Task: estimate the LAK result for MnBi2S4 (manganese bismuth sulfide) (space group R-3m).
Answer: CBM effective mass 0.30 m_e

Task: estimate the revTPSS result for Nb2O5 (niobium oxide) (space group Pbam) (uniaxial strain ∥ [010]: +1%, transverse dimensions constant).
Answer: CBM effective mass 0.98 m_e
As measured, Nb2O5 (α) has an electron mass of 4 m_e (oxygen-deficient, n-type, Seebeck effect).

Q: What does DFT (r2SCAN) give for ScYGaN3 (scandium yttrium gallium nitride) (space group C2/c) (remark: doubtful)?
A: The CBM effective mass is 0.38 m_e.

Task: estimate the DFT (PBEsol) result for ordered Mg0.5Cd0.5Al2O4 (space group F-43m).
Answer: CBM effective mass 0.34 m_e

Q: What does DFT (PBEsol) give for Pb2TiSnO6 (lead titanium tin oxide) (space group I4mm)?
A: The CBM effective mass is 0.32 m_e.

Q: What does r²SCAN+rVV10 give for Y3BiO4Se2 (space group Amm2)?
A: The CBM effective mass is 0.91 m_e.

Q: What does DFT (PBEsol) give for ordered ZnSe0.5Te0.5 (space group Pmn21)?
A: The CBM effective mass is 0.09 m_e.

Task: estimate the DFT-LDA result for Bi2S3 (space group Pnma) (+2% uniaxial strain along [010]).
Answer: CBM effective mass 0.37 m_e
Measurements on Bi2S3 (Pnma) find an electron mass of 0.76 m_e (polycrystal, 3.4e+19 carriers per cm³, 295 K).

Q: What does DFT-LDA give for Cd2Zn5S6Se (space group R3m)?
A: The CBM effective mass is 0.12 m_e.

Q: What does PBE+D3(BJ) give for InAlSb2 (space group P-4m2) (-0.5% uniaxial strain along [100])?
A: The CBM effective mass is 0.04 m_e.

Q: What does DFT (PBEsol) give for PbMg2SeTe2 (space group Imm2) (uniaxial strain ∥ [010]: +2%, transverse dimensions constant) (remark: doubtful)?
A: The CBM effective mass is 0.31 m_e.

Task: estimate the DFT (PBEsol) result for LaBiScAlO6 (space group P4/n).
Answer: CBM effective mass 0.76 m_e

Q: What does AM05 give for La2BiAlO6 (lanthanum bismuth aluminum oxide) (space group P-6m2) (remark: doubtful)?
A: The CBM effective mass is 2.03 m_e.

Q: What does RPBE give for TlLiI2 (thallium lithium iodide) (space group P4/mmm)?
A: The CBM effective mass is 0.62 m_e.

Task: estimate the revPBE result for AgLi3H8N4 (space group I-4) (ε_biax = +3% in the (001) plane).
Answer: CBM effective mass 0.53 m_e

Task: estimate the DFT (r2SCAN) result for ordered Hf0.5Zr0.5O2 (space group P-4m2) (+0.8% uniaxial strain parallel to [110]).
Answer: CBM effective mass 0.91 m_e

Task: estimate the GFN1-xTB (tight binding) result for ordered MoS1.5Se0.5 (space group C2/m) (ε_biax = +1.6% in the (100) plane).
Answer: CBM effective mass 0.91 m_e

Q: What does mBJ give for ordered AlAs0.4Sb0.6 (space group I-4m2)?
A: The CBM effective mass is 0.22 m_e.

Task: estimate the DFT-LDA result for HfOS (space group P213) (remark: doubtful: the k-points may have missed a band edge, or a crossing of bands).
Answer: CBM effective mass 1.01 m_e

Q: What does DFT-LDA give for an isolated sheet of GeSb2SeTe3 (remark: doubtful: the gap is so narrow that the bands may be inverted)?
A: The CBM effective mass is 0.10 m_e.

Task: estimate the DFT-LDA result for Cs2In2Br3F3 (space group R3m) (ε_biax = +1.2% in the (0001) plane).
Answer: CBM effective mass 0.63 m_e

Task: estimate the WC result for LiHNb2O6 (space group R3) (at 3 GPa) (remark: doubtful).
Answer: CBM effective mass 1.54 m_e

Q: What does DFT (PBEsol) give for ScTaO4 (scandium tantalum oxide) (space group Cmc21) (remark: doubtful)?
A: The CBM effective mass is 2.02 m_e.

Q: What does DFT (PBEsol) give for MnSe (manganese selenide) (space group R-3m) (+2% biaxial strain in (11-20), no Poisson relaxation) (remark: doubtful)?
A: The CBM effective mass is 1.30 m_e.

Task: estimate the optB88-vdW result for Au2GeS3 (space group Cc).
Answer: CBM effective mass 0.21 m_e

Q: What does PBE+D3(BJ) give for Janus SnSSe (space group P3m1)?
A: The CBM effective mass is 0.32 m_e.

Task: estimate the GFN1-xTB (tight binding) result for ordered Ge0.5Si2.5N4 (space group Pm) (ε_biax = -1% in the (010) plane).
Answer: CBM effective mass 0.86 m_e

Q: What does vdW-DF-C09 give for collinsite (Ca2MgH4P2O10) (ε_biax = +2% in the (001) plane)?
A: The CBM effective mass is 0.46 m_e.

Q: What does DFT-LDA give for PbHg4S5 (space group Imm2)?
A: The CBM effective mass is 0.37 m_e.

Task: estimate the WC result for PbFCl-type BaFCl (at 4.5 GPa).
Answer: CBM effective mass 0.53 m_e

Task: estimate the DFT (PBEsol) result for SnO2 (space group P3221).
Answer: CBM effective mass 0.30 m_e
In the lab, SnO2 (P42/mnm) shows an electron mass of 0.3 m_e (density-of-states).

Q: What does DFT (PBEsol) give for Mn3O4 (space group Fdd2) (-1.6% uniaxial strain along [001])?
A: The CBM effective mass is 1.43 m_e.